Calculated properties

At the hybrid DFT (HSE06) level, ordered AgIn₀.₅Ga₀.₅Se₂ [P3̄m1, #164] shows a calculated min. direct gap of 0.968 eV. In the lab, AgIn0.5Ga0.5Se2 (alloy, I-42d) shows a band gap of 1.4 eV (optical transmission edge).
According to DFT (PBEsol), CsScSe₂ [C2/c, #15] has an incompressibility of 15 GPa.
According to DFT (r2SCAN), h-boron nitride [P6₃/mmc, #194] has a calculated E_gap of 4.17 eV. As measured, it has a band gap of 5.95 eV (hexagonal).
According to MS-PBEl, La₈P₃NS₃ [R3̄m, #166] has an electronic density of states near the Fermi level (within about 0.4 eV) of 0.588 states/eV per atom.
According to DFT (r2SCAN), β-mercury sulfide (-0.75% (001) biaxial strain) has an energy relative to the unstrained structure of 0.355 meV per atom and an average of the two in-plane principal stresses (tension taken as positive) of -0.287 GPa.
According to DFT (PBEsol), ZrTi₂C [Cmmm, #65] has a reflectance at 589 nm of 54.90 %, a n(589 nm) of 2.752, a 589 nm extinction coefficient of 3.214, a n(193 nm) of 1.407 and a 193 nm extinction coefficient of 2.115.
At the DFT (PBEsol) level, Al₂Ge₂Te₇ [C2/m, #12] shows a mean bond length between the Al site and its 4 nearest neighbours of 2.788 Å.
According to DFT (PBEsol), chalcopyrite magnesium germanium arsenide (pressure: 2 GPa) has a calculated min. direct gap of 0.855 eV.